Computed values

β-WB [Cmcm]; optB88-vdW; cell volume per atom: 10.5 Å3/atom [measured: WB (I41/amd): volume 10.27 Å³/atom (diffraction)]
SiC [Cmmm, No. 65], +1.6% biaxial strain in the (001) plane, other dimensions held; HSE06+D3(BJ); strain-induced change in total energy: 6.924 meV/atom; avg. in-plane stress (+ = tension): 4.856 GPa